tetragonal Zr2CN (P4mm, tetragonal)
functional: PBEsol
energy of formation: -1.47 eV/atom

monoclinic Sc2Ge2S7 (C2/m, monoclinic)
functional: r2SCAN
hole mass (harmonic mean over directions): 0.623 m_e

tetragonal Y3PdAg2 (P4/mmm, tetragonal)
functional: HSE06
volume: 23.3 Å³/atom

tetragonal TaRhPtZn (I-4m2, tetragonal)
functional: r2SCAN
energy of formation: -0.67 eV/atom

cubic VRhGe (F-43m, cubic)
functional: r2SCAN
remark: without LO-TO splitting
top optical phonon: 259 cm-1

tetragonal Ti3Nb2Pd (P4/mmm, tetragonal)
functional: HSE06
calculated band gap: 0.00 eV

orthorhombic Sr2HgAs2 (Cmc21, orthorhombic)
functional: r2SCAN
mean electron mass: 0.10 m_e

tetragonal GdY5Ag4Al2 (I4/mmm, tetragonal)
functional: SevenNet-0 (machine-learned potential)
energy of formation: -0.38 eV/atom

chalcopyrite cadmium germanium arsenide
functional: PBEsol0
volume: 24.5 Å³/atom

Li2HgGeS2Te2 (C2)
functional: optB88-vdW
mean electron mass: 0.14 m_e

beta-Si3N4 (P63/m), +1.5% biaxial strain in the (0001) plane, other dimensions held
functional: HSE06
calculated smallest direct gap: 6.040 eV
experimental value: unstrained Si3N4 (cubic spinel, Fd-3m): band gap 4.8 eV (powder, soft X-ray absorption and emission spectroscopy)

monoclinic BaSr2CdTe4 (P2/m, monoclinic)
functional: PBEsol
hole mass (harmonic mean over directions): 0.274 m_e
shear modulus (Hill average): 15.78 GPa
Young's modulus (Hill average): 41.22 GPa
Poisson's ratio (Hill average): 0.306
longitudinal speed of sound in a polycrystal: 3.216 km/s

anatase (titanium dioxide)
functional: r2SCAN+D3(BJ)-ATM
volume: 11.3 Å³/atom
experimental value: volume 11.36 Å³/atom (diffraction)

tetragonal Sc2PdCu (P4/mmm, tetragonal)
functional: optB88-vdW
elastic Debye temperature: 321.7 K

monoclinic Pb2Sn4Te3Se3 (C2/m, monoclinic)
functional: PBEsol
remark: doubtful: it relaxed to a cell whose proportions differ from the given one's by over 8%
bulk modulus: 49 GPa

cubic CsAlH4 (cesium aluminum hydride) (F-43m, cubic)
functional: HSE06
lowest optical phonon at the zone centre (negative if imaginary): -104.7 cm⁻¹

V2B3 (Cmcm), +2% uniaxial strain along [100]
functional: LDA
density of states within about 0.2 eV of the Fermi level: 0.410 states/eV per atom

triclinic In3GaAl2P2As4 (P1, triclinic)
functional: r2SCAN
remark: doubtful
mean electronic relative permittivity: 9.867
long-wavelength refractive index (mean over directions): 3.141

tetragonal BiCuOS (bismuth copper oxysulfide) (P4/nmm, tetragonal)
functional: GW (G₀W₀@r2SCAN)
calculated smallest direct gap: 1.117 eV
experimental value: band gap 1.07 eV (powder, infrared diffuse reflectance)

monoclinic TlNaTeBr4Cl2 (C2, monoclinic)
functional: HSE06
mean distance from the Tl site to its 6 nearest neighbours: 3.345 Å

Y3RuZn2 (P4/mmm)
functional: r2SCAN
volume: 21.6 Å³/atom

hexagonal Ti6AuAs2 (P-62m, hexagonal)
functional: PBEsol
lowest optical phonon at the zone centre (negative if imaginary): 106.7 cm⁻¹
resistivity from phonons at 300 K (in the basal plane): 102.0 μΩ cm
resistivity from phonons at 300 K (along c): 22.64 μΩ cm
electron-phonon coupling constant λ: 0.309
electrons' mean free path at 300 K: 3.951 nm

monoclinic MgCdSe2 (Cm, monoclinic)
functional: r2SCAN
density: 4.443 g/cm³
mean distance to the nearest neighbour: 2.593 Å
lattice constant a: 15.74 Å
lattice constant b: 4.282 Å
lattice constant c: 7.393 Å
β of the conventional cell: 117.9 °

monoclinic Ba4AgAs (P2/m, monoclinic)
functional: HISS
calculated band gap: 0.00 eV

tetragonal Sn2Si3C4Ge (I-4m2, tetragonal)
functional: LDA
calculated band gap: 0.00 eV

Ga2B2P3Sb (R3m)
functional: r2SCAN
remark: without LO-TO splitting
top optical phonon: 753 cm-1

orthorhombic SrPtBi2 (Cmmm, orthorhombic)
functional: HSE06
energy of formation: -0.68 eV/atom

W5Cr (P4/mmm)
functional: OFR2
density of states within about 0.2 eV of the Fermi level: 0.509 states/eV per atom

HfZr2NbN4 (Pmmm)
functional: SevenNet-l3i5 (machine-learned potential)
lowest optical phonon at the zone centre (negative if imaginary): 91.56 cm⁻¹

ZrCuSiAs-type CeCuOSe, constrained to the CeCuOTe lattice
functional: PBEsol+SOC
density of states within about 0.2 eV of the Fermi level: 1.677 states/eV per atom
largest spin moment on one atom: 0.879 μB
largest orbital moment on one atom, in size: 0.963 μB

trigonal Mg2BeZn3Te6 (P3m1, trigonal)
functional: r2SCAN
mean electron mass: 0.15 m_e

tetragonal RbBrF (I4/mmm, tetragonal)
functional: PET-MAD-S 1.6 (machine-learned potential)
bulk modulus: 23 GPa